Calculated properties

At the SCAN level, CrAsO4 in Cmcm (remark: not the ground state) shows a CBM effective mass of 0.76 m_e.

According to DFT (PBEsol), KInCu2O4 in Amm2 has a length of lattice vector a of 3.843 Å, a unit cell dimension b of 3.336 Å, a cell length c of 16.00 Å, a ρ of 5.586 g/cm³ and a ⟨d_NN⟩ of 1.977 Å.

According to DFT (PBE), ordered Sc0.25In0.25Al0.5N in P3m1 (-0.75% biaxial strain in the (11-20) plane) has a low-frequency dielectric constant of 11.

At the DFT-LDA level, PtCd2Zn in P4/mmm (+1% uniaxial strain along [001]) shows a mean atomic volume of 17 Å³ per atom.

At the DFT (PBEsol) level, LaLuO3 in P3m1 shows a ρ of 8.412 g/cm³, a ⟨d_NN⟩ of 2.270 Å, a length of lattice vector a of 3.748 Å, a cell length c of 5.873 Å and an average distance from the Lu site to its 4 nearest neighbors of 2.183 Å.

At the r²SCAN+D3(BJ) level, NbW2MoS5Te3 in Pm (-3% biaxial strain in the (001) plane, other dimensions held) shows a ⟨d_NN⟩ of 2.482 Å, a d_min(Nb–first shell) of 2.397 Å and a longest Nb–X distance (X = first-shell neighbor) of 2.397 Å.

According to DFT-LDA, HfTaNb2N4 in Pmm2 (-1.5% biaxial strain in the (001) plane) (remark: doubtful) has an E_strain of 10.49 meV/atom.

According to PET-OMat-S+D3(BJ) (machine-learned potential), Cs3Bi7Se12 in Cm (+2% uniaxial strain along [100], other dimensions held) has an E_strain of 1.792 meV/atom and a tension-positive uniaxial stress of 0.847 GPa.

When MgO (rocksalt, Fm-3m) at ambient pressure is measured, the highest zone-centre phonon is 396 cm⁻¹ (single crystal, 300 K, infrared spectroscopic ellipsometry). According to DFT (r2SCAN), MgO (at 5 GPa) (remark: without LO-TO splitting) has a highest optical phonon frequency at Γ of 426 cm⁻¹.

According to GW (G0W0 from PBE), BaMgS2 in R-3m has a theoretical lowest direct band-gap energy E_dir of 3.865 eV.

According to optB88-vdW, Cu6AlGe in Pmm2 has a mean atomic volume of 13 Å³ per atom.

At the DFT (PBEsol) level, Ta2WGeSi4 in Pmm2 shows a density of states N(E) averaged over approximately E_F ± 0.2 eV of 0.483 states/eV per atom.

Measurements on PbAs2S4 (Pnma) find a = 7.89, b = 4.19, c = 19.62 Å (diffraction, on the paper's own axes). Measurements on unstrained PbAs2S4 (sartorite, P21/c) find a density of 4.98 g/cm³. According to DFT (PBE), PbAs2S4 in Pnma (-0.75% uniaxial strain along [001]) has a length of lattice vector a of 9.520 Å, a unit cell dimension b of 3.760 Å, a cell length c of 18.43 Å, a ρ of 4.885 g/cm³, a ⟨d_NN⟩ of 2.423 Å and a d_min(As–first shell) of 2.277 Å.

Experiment gives GeS (Pnma) at ambient pressure a volume of 20.48 Å³/atom (diffraction). According to MACE-MPA-0 (machine-learned potential), rocksalt GeS in Fm-3m (at 2 GPa) has a mean atomic volume of 20 Å³ per atom.

According to r²SCAN+rVV10, Ta2WS6 in Cm (+2% biaxial strain in the (001) plane) has a density of states N(E) averaged over approximately E_F ± 0.2 eV of 0.520 states/eV per atom.

At the DFT (PBE) level, ZnInAl in P4mm shows a heat of formation of 0.1 eV per atom.